{"formula": "tetragonal BaO2", "sg": "I4/mmm", "measured": "static permittivity 10.7 (C11, at 2 MHz)", "xc": "r²SCAN0", "static ε_r": 12.8}
{"formula": "orthorhombic As1 O5 Rb1 Ti1", "sg": "Pna2_1, no. 33", "xc": "r2SCAN", "static ε_r": 18.7}
{"formula": "tellurobismuthite (Bi2Te3)", "measured": "static permittivity 290 (in the basal plane)", "xc": "r²SCAN+rVV10", "static ε_r": 74.1}
{"formula": "rocksalt BaSe", "sg": "Fm-3m, no. 225", "measured": "static permittivity 10.7", "xc": "HSE06+D3", "static ε_r": 11.5}